First-principles data

| Compound | Space group | Case | Theory | Remark | Highest phonon wavenumber at q = 0 (without LO–TO splitting) [cm^-1] | experiment |
|---|---|---|---|---|---|---|
| K2Mn2PAs | P4mm | - | MACE-MPA-0 (machine-learned potential) | doubtful: it relaxed to a cell whose proportions differ from the given one's by over 8%; without LO-TO splitting | 333 | - |
| MgZn2S3 | P3m1 | +3% biaxial strain in the (0001) plane | PET-OMAD-S+D3(BJ) (machine-learned potential) | without LO-TO splitting | 375 | - |
| AuBiTe2 | P3m1 | - | PET-OMat-S (machine-learned potential) | without LO-TO splitting | 124 | - |
| Pb2GeSTe2 | P3m1 | - | PET-MAD-S 1.6 (machine-learned potential) | without LO-TO splitting | 190 | - |
| B2 caesium bromide | - | - | LDA | without LO-TO splitting | 84 | highest zone-centre phonon 76.39 cm⁻¹ (measured phonon dispersion) |
| Y₂GeSiO₇ | Cm, monoclinic | - | SevenNet-0+D3(BJ) (machine-learned potential) | without LO-TO splitting | 996 | - |
| FeCoSn₂ | P6/mmm, hexagonal | - | MACE-MPA-0 (machine-learned potential) | without LO-TO splitting | 233 | - |
| Hf3Zr2Se10 | P-3m1 | +0.5% biaxial strain in the (0001) plane | PBE+D3(BJ) | without LO-TO splitting | 260 | - |
| PbSi₇C₈ | Pm, monoclinic | - | r2SCAN | without LO-TO splitting | 945 | - |
| TaMo | Cmmm, orthorhombic | - | r2SCAN | without LO-TO splitting | 217 | - |
| Ti₂ZnSn | Pmmm, orthorhombic | at 3 GPa | PBEsol | without LO-TO splitting | 277 | - |
| InBNP | P6̄m2, hexagonal | - | PET-OMAD-S+D3(BJ) (machine-learned potential) | doubtful: it relaxed to a cell whose proportions differ from the given one's by over 8%; without LO-TO splitting | 754 | - |
| InGa₂AlO₆ | Cm, monoclinic | - | MACE-MPA-0+D3(BJ) (machine-learned potential) | without LO-TO splitting | 730 | - |
| Al₂TeSe | R3m, rhombohedral | - | PBE+D3(BJ) | without LO-TO splitting | 446 | - |
| Ru₂B₃ | P6₃/mmc, hexagonal | +1% biaxial strain in the (0001) plane, other dimensions held | PBEsol | without LO-TO splitting | 713 | - |
| CoMo | Pm3̄m, cubic | - | optB88-vdW | without LO-TO splitting | 133 | - |